DFT results

SrCeH<sub>4</sub> [P4/mmm] was studied in r²SCAN, where its cell volume per atom equals 15.3 Å3/atom.
Within r²SCAN, Co<sub>7</sub>Si [Fm-3m] is found to have a cell volume per atom of 10.8 Å3/atom.
AgZnInTe<sub>3</sub> [C222] was studied in r²SCAN, where its cell volume per atom equals 32.1 Å3/atom.
Within r²SCAN, V<sub>6</sub>GeP [Pm-3] is found to have a cell volume per atom of 12.7 Å3/atom.
ScMoO2 [C2/c] was studied in r2SCAN+U+rVV10, where its cell volume per atom equals 13.8 Å3/atom.
Ni<sub>5</sub>Al<sub>2</sub> [Cccm] was studied in r²SCAN, where its cell volume per atom equals 11.5 Å3/atom.
Within r2SCAN+rVV10, Ge4SiS6 [Cc] is found to have a cell volume per atom of 23.7 Å3/atom.
La<sub>2</sub>O<sub>3</sub> [R-3] was studied in r²SCAN, where its cell volume per atom equals 18.5 Å3/atom. Experimentally, La2O3 (Ia-3) has a volume of 18.62 Å³/atom (diffraction).